Crystal	Symmetry	Functional	Remark	Result	measured
double perovskite Ba2NiMoO6	-	r2SCAN+U	without scattering by spins	BTE-calculated LTC along the a axis at room temperature using r2SCAN+U 6.58 W/(m·K); κ_lat,b (300 K, BTE, r²SCAN+U) 6.58 W/(m·K); c-axis lattice thermal conductivity at room temperature from the Boltzmann transport equation with r2SCAN+U 6.58 W/(m·K); largest principal value of the r2SCAN+U BTE lattice thermal conductivity tensor at room temperature 6.58 W/(m·K); directionally averaged isotopically pure lattice thermal conductivity κ_lat at room temperature from the Boltzmann transport equation with r²SCAN+U 6.69 W/(m·K)	-
CaCoTi(AsO4)3	R3c, rhombohedral	r2SCAN+U	without scattering by spins	BTE-calculated LTC along the a axis at room temperature using r2SCAN+U 1.52 W/(m·K); κ_lat,b (300 K, BTE, r²SCAN+U) 1.52 W/(m·K); c-axis lattice thermal conductivity at room temperature from the Boltzmann transport equation with r2SCAN+U 1.45 W/(m·K); largest principal value of the r2SCAN+U BTE lattice thermal conductivity tensor at room temperature 1.52 W/(m·K); directionally averaged isotopically pure lattice thermal conductivity κ_lat at room temperature from the Boltzmann transport equation with r²SCAN+U 1.50 W/(m·K)	-
Cu2NiO3	Pmmn, orthorhombic	r2SCAN+U	without scattering by spins	BTE-calculated LTC along the a axis at room temperature using r2SCAN+U 23.98 W/(m·K); κ_lat,b (300 K, BTE, r²SCAN+U) 19.77 W/(m·K); c-axis lattice thermal conductivity at room temperature from the Boltzmann transport equation with r2SCAN+U 14.59 W/(m·K); largest principal value of the r2SCAN+U BTE lattice thermal conductivity tensor at room temperature 23.98 W/(m·K); directionally averaged isotopically pure lattice thermal conductivity κ_lat at room temperature from the Boltzmann transport equation with r²SCAN+U 19.79 W/(m·K)	-
inverse spinel MgGa2O4	Imma	r2SCAN+U	-	BTE-calculated LTC along the a axis at room temperature using r2SCAN+U 31.63 W/(m·K); κ_lat,b (300 K, BTE, r²SCAN+U) 28.88 W/(m·K); c-axis lattice thermal conductivity at room temperature from the Boltzmann transport equation with r2SCAN+U 28.56 W/(m·K); largest principal value of the r2SCAN+U BTE lattice thermal conductivity tensor at room temperature 31.63 W/(m·K); r2SCAN+U BTE phonon MFP at 50% thermal conductivity accumulation at room temperature 201.2 nm; directionally averaged isotopically pure lattice thermal conductivity κ_lat at room temperature from the Boltzmann transport equation with r²SCAN+U 30.15 W/(m·K)	MgGa2O4 (spinel, Fd-3m): thermal conductivity = 16.26 W/(m K) (single crystal, 298 K)
ZnNiGeO4	P4_122, tetragonal	r2SCAN+U	without scattering by spins	BTE-calculated LTC along the a axis at room temperature using r2SCAN+U 20.62 W/(m·K); κ_lat,b (300 K, BTE, r²SCAN+U) 20.62 W/(m·K); c-axis lattice thermal conductivity at room temperature from the Boltzmann transport equation with r2SCAN+U 22.05 W/(m·K); largest principal value of the r2SCAN+U BTE lattice thermal conductivity tensor at room temperature 22.05 W/(m·K); directionally averaged isotopically pure lattice thermal conductivity κ_lat at room temperature from the Boltzmann transport equation with r²SCAN+U 21.61 W/(m·K)	-
HfVO4	C2/m, monoclinic	r2SCAN+U	without scattering by spins	BTE-calculated LTC along the a axis at room temperature using r2SCAN+U 6.93 W/(m·K); κ_lat,b (300 K, BTE, r²SCAN+U) 9.78 W/(m·K); c-axis lattice thermal conductivity at room temperature from the Boltzmann transport equation with r2SCAN+U 6.07 W/(m·K); largest principal value of the r2SCAN+U BTE lattice thermal conductivity tensor at room temperature 9.78 W/(m·K); directionally averaged isotopically pure lattice thermal conductivity κ_lat at room temperature from the Boltzmann transport equation with r²SCAN+U 7.49 W/(m·K)	-
Ti3GeO8	C222, orthorhombic	r2SCAN+U+rVV10	-	BTE-calculated LTC along the a axis at room temperature using r2SCAN+U 14.85 W/(m·K); κ_lat,b (300 K, BTE, r²SCAN+U) 9.99 W/(m·K); c-axis lattice thermal conductivity at room temperature from the Boltzmann transport equation with r2SCAN+U 14.81 W/(m·K); r2SCAN+U BTE 4ph share of heat-carrying phonon scattering at room temperature 6.0 %; r2SCAN+U BTE phonon MFP at 50% thermal conductivity accumulation at room temperature 43.4 nm; directionally averaged isotopically pure lattice thermal conductivity κ_lat at room temperature from the Boltzmann transport equation with r²SCAN+U 13.31 W/(m·K)	-
FeV2O6	C2/c, monoclinic	r2SCAN+U	without scattering by spins	BTE-calculated LTC along the a axis at room temperature using r2SCAN+U 2.18 W/(m·K); κ_lat,b (300 K, BTE, r²SCAN+U) 1.98 W/(m·K); c-axis lattice thermal conductivity at room temperature from the Boltzmann transport equation with r2SCAN+U 3.16 W/(m·K); largest principal value of the r2SCAN+U BTE lattice thermal conductivity tensor at room temperature 3.17 W/(m·K); directionally averaged isotopically pure lattice thermal conductivity κ_lat at room temperature from the Boltzmann transport equation with r²SCAN+U 2.37 W/(m·K)	-
Ba3Fe2O6	I4/mmm	r2SCAN+U	without scattering by spins	BTE-calculated LTC along the a axis at room temperature using r2SCAN+U 5.69 W/(m·K); κ_lat,b (300 K, BTE, r²SCAN+U) 5.69 W/(m·K); c-axis lattice thermal conductivity at room temperature from the Boltzmann transport equation with r2SCAN+U 3.92 W/(m·K); largest principal value of the r2SCAN+U BTE lattice thermal conductivity tensor at room temperature 5.69 W/(m·K); directionally averaged isotopically pure lattice thermal conductivity κ_lat at room temperature from the Boltzmann transport equation with r²SCAN+U 5.11 W/(m·K)	-
9R-BaMnO3	-	r2SCAN+U	without scattering by spins	BTE-calculated LTC along the a axis at room temperature using r2SCAN+U 5.92 W/(m·K); κ_lat,b (300 K, BTE, r²SCAN+U) 5.92 W/(m·K); c-axis lattice thermal conductivity at room temperature from the Boltzmann transport equation with r2SCAN+U 7.12 W/(m·K); largest principal value of the r2SCAN+U BTE lattice thermal conductivity tensor at room temperature 7.12 W/(m·K); directionally averaged isotopically pure lattice thermal conductivity κ_lat at room temperature from the Boltzmann transport equation with r²SCAN+U 6.35 W/(m·K)	-
MgMn(CO3)2	R-3	r2SCAN+U	without scattering by spins	BTE-calculated LTC along the a axis at room temperature using r2SCAN+U 9.00 W/(m·K); κ_lat,b (300 K, BTE, r²SCAN+U) 9.00 W/(m·K); c-axis lattice thermal conductivity at room temperature from the Boltzmann transport equation with r2SCAN+U 7.54 W/(m·K); largest principal value of the r2SCAN+U BTE lattice thermal conductivity tensor at room temperature 9.00 W/(m·K); directionally averaged isotopically pure lattice thermal conductivity κ_lat at room temperature from the Boltzmann transport equation with r²SCAN+U 8.56 W/(m·K)	-
CuAu2RuO4	P2/m, monoclinic	r2SCAN+U	without scattering by electrons or spins; metallic, and in good metals electrons carry most of the heat; the lattice part leaves out scattering by electrons, so may be too high	BTE-calculated LTC along the a axis at room temperature using r2SCAN+U 3.92 W/(m·K); κ_lat,b (300 K, BTE, r²SCAN+U) 6.53 W/(m·K); c-axis lattice thermal conductivity at room temperature from the Boltzmann transport equation with r2SCAN+U 9.77 W/(m·K); largest principal value of the r2SCAN+U BTE lattice thermal conductivity tensor at room temperature 10.09 W/(m·K); directionally averaged isotopically pure lattice thermal conductivity κ_lat at room temperature from the Boltzmann transport equation with r²SCAN+U 6.90 W/(m·K)	-
FeTi2O5	Cmcm	r2SCAN+U	without scattering by spins	BTE-calculated LTC along the a axis at room temperature using r2SCAN+U 8.34 W/(m·K); κ_lat,b (300 K, BTE, r²SCAN+U) 7.55 W/(m·K); c-axis lattice thermal conductivity at room temperature from the Boltzmann transport equation with r2SCAN+U 7.42 W/(m·K); largest principal value of the r2SCAN+U BTE lattice thermal conductivity tensor at room temperature 8.34 W/(m·K); directionally averaged isotopically pure lattice thermal conductivity κ_lat at room temperature from the Boltzmann transport equation with r²SCAN+U 7.79 W/(m·K)	-
delafossite CuFeO2	-	r2SCAN+U	without scattering by spins	BTE-calculated LTC along the a axis at room temperature using r2SCAN+U 17.81 W/(m·K); κ_lat,b (300 K, BTE, r²SCAN+U) 17.81 W/(m·K); c-axis lattice thermal conductivity at room temperature from the Boltzmann transport equation with r2SCAN+U 34.85 W/(m·K); largest principal value of the r2SCAN+U BTE lattice thermal conductivity tensor at room temperature 34.85 W/(m·K); directionally averaged isotopically pure lattice thermal conductivity κ_lat at room temperature from the Boltzmann transport equation with r²SCAN+U 23.88 W/(m·K)	thermal conductivity = 8.6 W/(m K) (301 K)
FeB2O4	P-1, triclinic	r2SCAN+U	without scattering by spins	BTE-calculated LTC along the a axis at room temperature using r2SCAN+U 18.64 W/(m·K); κ_lat,b (300 K, BTE, r²SCAN+U) 10.53 W/(m·K); c-axis lattice thermal conductivity at room temperature from the Boltzmann transport equation with r2SCAN+U 10.38 W/(m·K); largest principal value of the r2SCAN+U BTE lattice thermal conductivity tensor at room temperature 18.71 W/(m·K); directionally averaged isotopically pure lattice thermal conductivity κ_lat at room temperature from the Boltzmann transport equation with r²SCAN+U 13.32 W/(m·K)	-
Cr6O11	P-1, triclinic	r2SCAN+U	without scattering by electrons or spins	BTE-calculated LTC along the a axis at room temperature using r2SCAN+U 20.50 W/(m·K); κ_lat,b (300 K, BTE, r²SCAN+U) 19.25 W/(m·K); c-axis lattice thermal conductivity at room temperature from the Boltzmann transport equation with r2SCAN+U 19.04 W/(m·K); largest principal value of the r2SCAN+U BTE lattice thermal conductivity tensor at room temperature 24.45 W/(m·K); directionally averaged isotopically pure lattice thermal conductivity κ_lat at room temperature from the Boltzmann transport equation with r²SCAN+U 20.50 W/(m·K)	-
NiRhTeO6	P4_2nm, tetragonal	r2SCAN+U	without scattering by spins	BTE-calculated LTC along the a axis at room temperature using r2SCAN+U 25.46 W/(m·K); κ_lat,b (300 K, BTE, r²SCAN+U) 25.46 W/(m·K); c-axis lattice thermal conductivity at room temperature from the Boltzmann transport equation with r2SCAN+U 35.05 W/(m·K); largest principal value of the r2SCAN+U BTE lattice thermal conductivity tensor at room temperature 35.05 W/(m·K); directionally averaged isotopically pure lattice thermal conductivity κ_lat at room temperature from the Boltzmann transport equation with r²SCAN+U 29.44 W/(m·K)	-
BiMnGaO5	Pbam, orthorhombic	r2SCAN+U	without scattering by spins	BTE-calculated LTC along the a axis at room temperature using r2SCAN+U 4.05 W/(m·K); κ_lat,b (300 K, BTE, r²SCAN+U) 3.86 W/(m·K); c-axis lattice thermal conductivity at room temperature from the Boltzmann transport equation with r2SCAN+U 4.56 W/(m·K); largest principal value of the r2SCAN+U BTE lattice thermal conductivity tensor at room temperature 4.56 W/(m·K); directionally averaged isotopically pure lattice thermal conductivity κ_lat at room temperature from the Boltzmann transport equation with r²SCAN+U 4.19 W/(m·K)	-
LiMnVO4	Cmcm, orthorhombic	r2SCAN+U	without scattering by spins	BTE-calculated LTC along the a axis at room temperature using r2SCAN+U 6.07 W/(m·K); κ_lat,b (300 K, BTE, r²SCAN+U) 5.55 W/(m·K); c-axis lattice thermal conductivity at room temperature from the Boltzmann transport equation with r2SCAN+U 6.87 W/(m·K); largest principal value of the r2SCAN+U BTE lattice thermal conductivity tensor at room temperature 6.87 W/(m·K); directionally averaged isotopically pure lattice thermal conductivity κ_lat at room temperature from the Boltzmann transport equation with r²SCAN+U 6.18 W/(m·K)	-
MgTi2O2(PO4)2	P21/c	r2SCAN+U	-	BTE-calculated LTC along the a axis at room temperature using r2SCAN+U 5.93 W/(m·K); κ_lat,b (300 K, BTE, r²SCAN+U) 5.41 W/(m·K); c-axis lattice thermal conductivity at room temperature from the Boltzmann transport equation with r2SCAN+U 5.52 W/(m·K); largest principal value of the r2SCAN+U BTE lattice thermal conductivity tensor at room temperature 6.48 W/(m·K); r2SCAN+U BTE phonon MFP at 50% thermal conductivity accumulation at room temperature 29.5 nm; directionally averaged isotopically pure lattice thermal conductivity κ_lat at room temperature from the Boltzmann transport equation with r²SCAN+U 5.79 W/(m·K)	-
MgCo2Mn2O8	Imm2, orthorhombic	r2SCAN+U	without scattering by spins	BTE-calculated LTC along the a axis at room temperature using r2SCAN+U 42.18 W/(m·K); κ_lat,b (300 K, BTE, r²SCAN+U) 48.38 W/(m·K); c-axis lattice thermal conductivity at room temperature from the Boltzmann transport equation with r2SCAN+U 41.68 W/(m·K); largest principal value of the r2SCAN+U BTE lattice thermal conductivity tensor at room temperature 48.38 W/(m·K); directionally averaged isotopically pure lattice thermal conductivity κ_lat at room temperature from the Boltzmann transport equation with r²SCAN+U 44.33 W/(m·K)	-
Mg2FeTa2O8	C2/c	r2SCAN+U	without scattering by spins	BTE-calculated LTC along the a axis at room temperature using r2SCAN+U 3.82 W/(m·K); κ_lat,b (300 K, BTE, r²SCAN+U) 4.34 W/(m·K); c-axis lattice thermal conductivity at room temperature from the Boltzmann transport equation with r2SCAN+U 5.40 W/(m·K); largest principal value of the r2SCAN+U BTE lattice thermal conductivity tensor at room temperature 5.58 W/(m·K); directionally averaged isotopically pure lattice thermal conductivity κ_lat at room temperature from the Boltzmann transport equation with r²SCAN+U 4.54 W/(m·K)	-
AuCrO4	P-1, triclinic	r2SCAN+U	without scattering by spins	BTE-calculated LTC along the a axis at room temperature using r2SCAN+U 10.02 W/(m·K); κ_lat,b (300 K, BTE, r²SCAN+U) 11.67 W/(m·K); c-axis lattice thermal conductivity at room temperature from the Boltzmann transport equation with r2SCAN+U 10.23 W/(m·K); largest principal value of the r2SCAN+U BTE lattice thermal conductivity tensor at room temperature 15.08 W/(m·K); directionally averaged isotopically pure lattice thermal conductivity κ_lat at room temperature from the Boltzmann transport equation with r²SCAN+U 11.38 W/(m·K)	-
Mg2MnF6	P-31m	r2SCAN+U+rVV10	without scattering by spins	BTE-calculated LTC along the a axis at room temperature using r2SCAN+U 9.24 W/(m·K); κ_lat,b (300 K, BTE, r²SCAN+U) 9.24 W/(m·K); c-axis lattice thermal conductivity at room temperature from the Boltzmann transport equation with r2SCAN+U 7.31 W/(m·K); directionally averaged isotopically pure lattice thermal conductivity κ_lat at room temperature from the Boltzmann transport equation with r²SCAN+U 8.63 W/(m·K); largest principal value of the r2SCAN+U BTE lattice thermal conductivity tensor at room temperature 9.24 W/(m·K)	-